Calculated properties

r2SCAN+U run on Sr3Co2O6 [C2/m] finished: shear modulus = 56 GPa, Young's modulus = 145 GPa
r2SCAN+rVV10 run on SrSn2Bi [R-3m], (20-25) surface finished: surface energy = 0.56 J/m²
r²SCAN run on Ti2GaGeC [Pnma] finished: formation energy = -0.68 eV per atom
an estimate of Ce³⁺'s light (PBEsol ΔSCF and a learned potential's force constants) run on Li2Ba2Mg2Al2GeSiN8 [P1] finished: estimated Stokes shift of Ce³⁺ = 0.19 eV, estimated width of each of Ce³⁺'s two emission bands at 300 K = 187 meV